Mg5S4Te (I-4) was studied in AM05, where its calculated band gap Eg equals 2.88 eV.
VCu7 (Fm-3m) was studied in HSE06 hybrid DFT, where its calculated band gap Eg equals 0.00 eV.
Within DFT-LDA, MgSc₂SnO₆ (No. 146) (external pressure of 8 GPa) is found to have a calculated band gap Eg of 4.23 eV.
Within rev-vdW-DF2, In2Si2O7 (C2/m) is found to have a calculated band gap Eg of 2.93 eV.
Within DFT (PBEsol), Nb₃Mo₅ (No. 65) is found to have a calculated band gap Eg of 0.00 eV.
rutile SnO2 (P42/mnm) (-3% biaxial strain in the (110) plane) was studied in GLLB-SC, where its calculated band gap Eg equals 3.83 eV. Experimentally, unstrained SnO2 (P42/mnm) has a band gap of 3.6 eV (bulk).
HgZn2Se3 (Cc) was studied in r2SCAN meta-GGA, where its calculated band gap Eg equals 0.86 eV.
Within DFT (PBEsol), D019 WCo₃ (No. 194) (-3% biaxial strain in (0001), no Poisson relaxation) is found to have a calculated band gap Eg of 0.00 eV.
KNaHgTe₂ (No. 119) was studied in GW (G0W0 from r²SCAN), where its calculated band gap Eg equals 1.07 eV.
Within AM05, ordered Mo₀.₅W₀.₅Au₅ (No. 12) is found to have a calculated band gap Eg of 0.00 eV.
Within PBEsol+D3, elemental nitrogen (No. 194) (remark: doubtful: it relaxed to a cell whose proportions differ from the given one's by over 8%) is found to have a calculated band gap Eg of 6.78 eV. In experiments on N2 (Pa-3), the optical gap is 8.5 eV (film, 6 K, VUV absorption).
lithium indium disulfide (No. 115) was studied in PBEsol+D3(BJ), where its calculated band gap Eg equals 1.91 eV. As measured, LiInS2 (orthorhombic wurtzite-type (beta-NaFeO2 type), Pna21) has a band gap of 3.57 eV (single crystal, 300 K, optical absorption edge).
Within rVV10, ordered TiS₀.₅Se₁.₅ (No. 164) is found to have a calculated band gap Eg of 0.00 eV.
RuW₃CN₃ (No. 187) (lattice fixed to that of NbW₃CN₃) was studied in HSE06 hybrid DFT, where its calculated band gap Eg equals 0.00 eV.
Hg2At3Br (Cm) was studied in HSE06+D3(BJ), where its calculated band gap Eg equals 2.19 eV.
Cd₂Be₂S₃Se (No. 38) was studied in optB86b-vdW, where its calculated band gap Eg equals 1.44 eV.
Within PBE0, B₄P₃Sb (No. 38) is found to have a calculated band gap Eg of 1.82 eV.
Within rVV10, ordered GaSe₀.₅S₀.₅ (No. 156) (+1% strain applied along the [11̄00] axis) is found to have a calculated band gap Eg of 0.60 eV.
AgGaSeTe (No. 9) (external pressure of 3 GPa) was studied in HSE06 hybrid DFT, where its calculated band gap Eg equals 1.42 eV.
Al2AsSb (P3m1) was studied in M06-2X, where its calculated band gap Eg equals 2.96 eV.
ordered Cd₀.₂₅Hg₀.₇₅Se (No. 215) was studied in OFR2, where its calculated band gap Eg equals 0.00 eV.
Within optB88-vdW, RbCdYBr₆ (No. 149) (remark: doubtful: it relaxed to a cell whose proportions differ from the given one's by over 8%) is found to have a calculated band gap Eg of 3.10 eV.
Within r2SCAN meta-GGA, SbOCl₂Br (No. 12) is found to have a calculated band gap Eg of 1.32 eV.
SnSTe (No. 216) was studied in HSE06 hybrid DFT (remark: doubtful), where its calculated band gap Eg equals 0.30 eV.
SrCaAg₂Cu₂Si₄ (No. 21) was studied in mBEEF, where its calculated band gap Eg equals 0.00 eV.
Within PBEsol0, rhombohedral Al4C3 (R-3m) (+3.6% shear strain between [0001] and [11-20]) is found to have a calculated band gap Eg of 2.77 eV. In experiments on unstrained Al4C3 (R-3m), the band gap is 3.0 eV (approximate value).
ilmenite nickel titanium oxide (No. 148) (+3% strain applied along the [11̄00] axis) was studied in r2SCAN meta-GGA (remark: not the ground state), where its calculated band gap Eg equals 2.17 eV.
Mg₂InGa₃O₈ (No. 166) was studied in DSH, where its calculated band gap Eg equals 5.97 eV.
Ga₂AlNAs₂ (No. 119) (external pressure of 2.5 GPa) was studied in HSE06 hybrid DFT, where its calculated band gap Eg equals 0.77 eV.
Within HSE06 hybrid DFT, MgCdZn3S5 (R3m) is found to have a calculated band gap Eg of 2.89 eV.
RbNaMgO₂ (No. 15) ((001)-plane biaxial strain: +1.5%) was studied in HSE06 hybrid DFT, where its calculated band gap Eg equals 4.11 eV.
Within HSE06 hybrid DFT, CaTiCu₂ (No. 123) is found to have a calculated band gap Eg of 0.00 eV.